DFT results

AuGeP [P2₁/c] by r2SCAN+rVV10 -> mass density 8.47 g cm⁻³, energy above the lowest-energy combination of other phases -86 meV per atom, crystal binding energy relative to isolated atoms 3.97 eV per atom
(010) NaCa₂YFe₂Nb₂O₁₂ surface [Cc] by DFT (r2SCAN) -> surface energy 1.9 J m-2
Au₂IrWSe₆ [P3] by r2SCAN+rVV10 -> magnetization M 0.0 μB/atom
Cu₆Sn₅O₁₆ [P1̄] by r2SCAN+rVV10 -> ΔHf -1.4 eV per atom
WMoO₆ [P2₁/c] by r2SCAN+U -> bulk modulus B0 39 GPa
Na₄LiMnOF₅ [R3m] by r2SCAN+U -> ΔHf -2.8 eV per atom
FeZrF₇ [Immm] by r2SCAN+U+rVV10 -> maximum magnetic moment on an individual atom 4.09 Bohr magnetons, net magnetization 0.00 T, energy by which FM order is favored over the best competing order -49 meV per magnetic atom
(100) Y₄SbO₄I surface [C2/m] by DFT (r2SCAN) -> work function 2.5 eV
SmN [Fm-3m] by DFT (r2SCAN) (remark: 4f moments left out) -> magnetization M 0.0 μB/atom; vs observed: net moment 0.0175 μB/atom (roughly, with spin and orbital parts nearly cancelling)
Mn5BeB2 [I4/mcm], (105) surface by DFT (r2SCAN) -> surface energy 2.5 J m-2
Ir4GaAl2 [I4/mmm] by DFT (r2SCAN) -> cell volume per atom 14 Å3/atom
Ti₂InN MAX phase by hybrid DFT (HSE06) -> calculated band gap 0.0 eV; vs observed: band gap 0 eV (Cr2AlC type, a metal, no gap)
Ba₃Cu₂O₅ [P222₁] by DFT (r2SCAN) -> cell volume per atom 18 Å3/atom
PtGeO₄ [P4̄2₁m], spin polarization neglected by DFT (r2SCAN) -> cell volume per atom 10 Å3/atom
Ga3VO6 [F222] by r2SCAN+U -> ΔHf -2.3 eV per atom
tetragonal KCrF₃ by r2SCAN+U -> mass density 3.35 g cm⁻³, energy above the lowest-energy combination of other phases 47 meV per atom